DFT results

K2MnF6 (space group P-3m1, no. 164); r2SCAN+U; volume: 13.9 Å^3/atom
LuHTe (space group Pnma, no. 62); r2SCAN+rVV10; magnetic moment: 0.00 μB per atom
LuScPdPt (space group F-43m); DFT (PBE); formation energy per atom: -1.07 eV/atom
NaGeBr3 (space group Cmc21, no. 36); r2SCAN+rVV10; formation energy per atom: -1.03 eV/atom
CrNbN2 (space group P-6m2, no. 187); DFT (PBE); mass per unit volume: 7.34 g/cm³; energy relative to competing phases: 151 meV/atom; cohesive energy: 6.09 eV/atom; DOS at EF: 0.39 per eV per atom
VO (space group P63/mmc, no. 194); r2SCAN meta-GGA; max. atomic moment: 1.55 μ_B; volume magnetization μ0M: 1.19 T
CsZn4BiAs2 (space group P4/mmm, no. 123); r2SCAN+rVV10; formation energy per atom: -0.26 eV/atom
Li2Mn5F12 (space group C2/m); DFT (PBE); volume: 13.2 Å^3/atom
K2NaAs7 (space group Cc, no. 9); r2SCAN meta-GGA; volume: 31.2 Å^3/atom
KCuZrS3 (space group Cmcm, no. 63); HSEsol; computed direct band gap: 1.46 eV; mass per unit volume: 3.82 g/cm³; energy relative to competing phases: -112 meV/atom [observed: band gap 1.4 eV (powder, diffuse reflectance)]
NaCaTiF6 (space group P-31c); r2SCAN meta-GGA (remark: the magnetic order is undecided); magnetic moment: 0.11 μB per atom
KBe4As2Se2 (space group Amm2); rev-vdW-DF2; formation energy per atom: -0.49 eV/atom